Calculated properties

orthorhombic Ca4SSe3 (Cmmm), -2.4% (001) biaxial strain
functional: r²SCAN
energy relative to the unstrained cell: 10.89 meV/atom
mean in-plane stress, positive in tension: -2.977 GPa

tetragonal AuRhTi4 (P4/mmm)
functional: r²SCAN
resistivity times mean free path, ρλ (along c): 30.39 10⁻¹⁶ Ω m²

cubic Ba3Ge4Mg5 (P-43m)
functional: LDA
highest zone-centre vibration of the computed cell: 223.6 cm⁻¹

trigonal S4Te2Ti3 (P-3m1)
functional: N12
remark: doubtful: it includes the strain energy of another functional's geometry
formation energy: -1.02 eV per atom

monoclinic gallium oxide, +2.4% (100) biaxial strain
functional: GGA-PBEsol
static dielectric constant: 12.7
measured: unstrained Ga2O3 (C2/m): static permittivity = 10 (approximate)

IrInO4 (I41md)
functional: HSE
elastic constant C33: 406.0 GPa
elastic constant C44: 82.54 GPa
Poisson's ratio (Hill average): 0.351
longitudinal speed of sound in a polycrystal: 5.965 km/s
transverse speed of sound in a polycrystal: 2.860 km/s
elastic Debye temperature: 422.6 K

trigonal Rb2TeO3 (rubidium tellurite) (P321), +1.5% (0001) biaxial strain
functional: optB86b-vdW
calculated band gap: 3.42 eV

tetragonal AlInMn2 (P4/mmm)
functional: MACE-MPA-0 (machine-learned potential)
remark: doubtful: it relaxed to a cell whose proportions differ from the given one's by over 8%
highest zone-centre vibration of the computed cell: 263.2 cm⁻¹
energy of mixing from MnAl and MnIn in the P4/mmm structure: 74.24 meV/atom

Na2TiF6 (P-31m)
functional: AM05
mean electronic relative permittivity: 2.242
long-wavelength refractive index (mean over directions): 1.497
birefringence (extraordinary less ordinary index): 0.014
measured: Na2TiF6 (P321): refractive index = 1.419 (at 589 nm, middle principal value)

trigonal Bi4In6PSb (P3m1)
functional: PET-MAD-S 1.6 (machine-learned potential)
elastic constant C44: 15.67 GPa
Poisson's ratio (Hill average): 0.297
longitudinal speed of sound in a polycrystal: 3.108 km/s
transverse speed of sound in a polycrystal: 1.671 km/s
elastic Debye temperature: 168.9 K

orthorhombic FeMn2Mo3Nb3W3 (Imm2)
functional: HSE
remark: doubtful
density of states within about 0.4 eV of the Fermi level: 0.642 states/eV per atom
spin polarisation near the Fermi level: 5.87 %
largest spin moment on one atom: 3.645 μB
energy of mixing from NbWMoMn and NbWMoFe in the F-43m structure: -88.48 meV/atom

monoclinic CsIr3Rb2Se6 (Cm), cell parameters taken from CsRb2Ir3S6
functional: r²SCAN
remark: without LO-TO splitting
highest zone-center phonon: 257 cm⁻¹

orthorhombic AlCsSSe (Ama2)
functional: HSE
calculated band gap: 3.95 eV

hexagonal GaMg2Ru (P63/mmc)
functional: MACE-MPA-0 (machine-learned potential)
formation energy: -0.22 eV per atom

orthorhombic CoTi3 (Immm), [100]–[001] shear strain: +3%
functional: HSE
calculated band gap: 0.00 eV
measured: unstrained CoTi3 (phase not stated): band gap = 0 eV (a metal, no gap)

LaIn (Cmcm)
functional: LAK
density of states within about 0.2 eV of the Fermi level: 0.943 states/eV per atom
mean Fermi velocity: 2.210 10⁵ m/s

tetragonal MgNScY2 (P4/mmm)
functional: GGA-PBEsol
formation energy: -0.82 eV per atom

orthorhombic SrS3 (strontium trisulfide) (Aea2)
functional: PBEsol+D3(BJ)
remark: without LO-TO splitting
highest zone-center phonon: 464 cm⁻¹

tetragonal GaInLi2Se4 (I-4), pressure: 1.5 GPa
functional: GGA-PBEsol
volume: 23.5 Å³ per atom

orthorhombic MoP2V (Pmm2), (3,3) superlattice
functional: PBEsol+DMFT
largest lasting moment of a d shell in the paramagnet: 0.190 μB
largest instantaneous moment of a d shell: 1.836 μB
mass enhancement of the quasiparticles: 1.173

Cd4Hg2S4TeSe (P1), +3% biaxial strain in the (001) plane
functional: GGA-PBEsol
energy relative to the unstrained cell: 12.30 meV/atom
mean in-plane stress, positive in tension: 2.438 GPa

tetragonal LaSiZn (P4/nmm)
functional: optB88-vdW
density of states within about 0.2 eV of the Fermi level: 0.931 states/eV per atom

Sr2Cr3As2O2 (I-4m2), -3% biaxial strain in the (001) plane, other dimensions held
functional: HSE
density of states within about 0.2 eV of the Fermi level: 0.269 states/eV per atom
spin polarisation near the Fermi level: 29.52 %
largest spin moment on one atom: 3.574 μB
energy relative to the unstrained cell: 24.21 meV/atom
mean in-plane stress, positive in tension: -8.081 GPa
measured: unstrained Sr2Cr3As2O2 (I4/mmm): ordered moment = 2.19 μB (for Cr, 4 K, neutron powder diffraction)

orthorhombic Lu3P6YZr2 (Amm2), -0.75% (010) biaxial strain
functional: r²SCAN+SOC
density of states within about 0.4 eV of the Fermi level: 0.251 states/eV per atom